First-principles data

[GGA-PBEsol] Y2CoAgBi2 (#160), -1% biaxial strain in the (0001) plane: unit cell dimension a = 4.598 Å, unit-cell edge length c = 22.88 Å, crystallographic density Dx = 9.068 g/cm^3, nearest-neighbor distance averaged over all atoms = 2.736 Å, min. Ag–1NN distance = 2.878 Å, maximum first-shell Ag–neighbour separation r_max = 2.990 Å
[GGA-PBEsol] SnGe4Si (#5): cell volume per atom = 21.5 Å3/atom
[GGA-PBE] HoCo5Si (#194): unit cell dimension a = 4.716 Å, unit-cell edge length c = 18.83 Å
[GGA-PBE] NbIn7 (#229): cell volume per atom = 24.2 Å3/atom
[DFT-LDA] AgTaNbMo3 (#35): crystallographic density Dx = 11.64 g/cm^3, nearest-neighbor distance averaged over all atoms = 2.707 Å, unit cell dimension a = 3.189 Å, length of lattice vector b = 4.375 Å, unit-cell edge length c = 13.69 Å, Ag-site bond length averaged over the 14 nearest neighbours = 2.941 Å
[GGA-PBE] CsAlO2 (cesium aluminate) (#227) (remark: doubtful): mh* (harmonic average over directions) = 1.693 m0
[r2SCAN+D3(BJ)+SOC] CsOs2O6 (Fd-3m): cell volume per atom = 14.5 Å3/atom
[DFT-LDA] KMgSb (#129) (remark: doubtful): mh* (harmonic average over directions) = 0.500 m0
[GGA-PBEsol] Pb2HfSnO6 (#25), +1.2% biaxial strain in the (001) plane: total energy per atom referenced to zero strain = 3.225 meV/atom, average in-plane normal stress (+ tensile, − compressive) = 3.322 GPa
[r2SCAN meta-GGA] NiInSn (#216): mean density of states in a window of roughly ±0.2 eV centred on EF = 0.343 states/eV per atom, average Fermi velocity = 10.01 10⁵ m/s
[DFT-LDA] Zr5Te2Se2 (#12), -1% biaxial strain in the (100) plane: cell volume per atom = 22.0 Å3/atom
[GGA-PBEsol] Ti7Cu3Al4 (#99): mean density of states in a window of roughly ±0.4 eV centred on EF = 0.976 states/eV per atom, maximum local spin moment = 0.000 Bohr magnetons
[PW91] rocksalt zirconium nitride (#225), +2% uniaxial strain along [110], other dimensions held: mean density of states in a window of roughly ±0.2 eV centred on EF = 0.343 states/eV per atom, average Fermi velocity = 9.917 10⁵ m/s, total energy per atom referenced to zero strain = 6.134 meV/atom, applied uniaxial stress (σ > 0 for tension) = 8.146 GPa
[rev-vdW-DF2] rhombohedral tungsten disulfide: elastic modulus C33 = 46.93 GPa, elastic modulus C44 = 16.97 GPa, Poisson's ratio (Voigt–Reuss–Hill average) = 0.211
[GGA-PBEsol] CuMnO2 (#2), +4.5% biaxial strain in the (001) plane, other dimensions held: maximum local spin moment = 3.569 Bohr magnetons, total energy per atom referenced to zero strain = 29.54 meV/atom, average in-plane normal stress (+ tensile, − compressive) = 8.978 GPa [experimental value: unstrained CuMnO2 (triclinic low-temperature crednerite (C-1 setting), P-1): ordered moment = 3.03 μB (for Mn, 4 K, neutron powder diffraction)]
[GGA-PBE] TiN (titanium nitride), on the lattice of TiC: mean density of states in a window of roughly ±0.2 eV centred on EF = 0.443 states/eV per atom, average Fermi velocity = 6.801 10⁵ m/s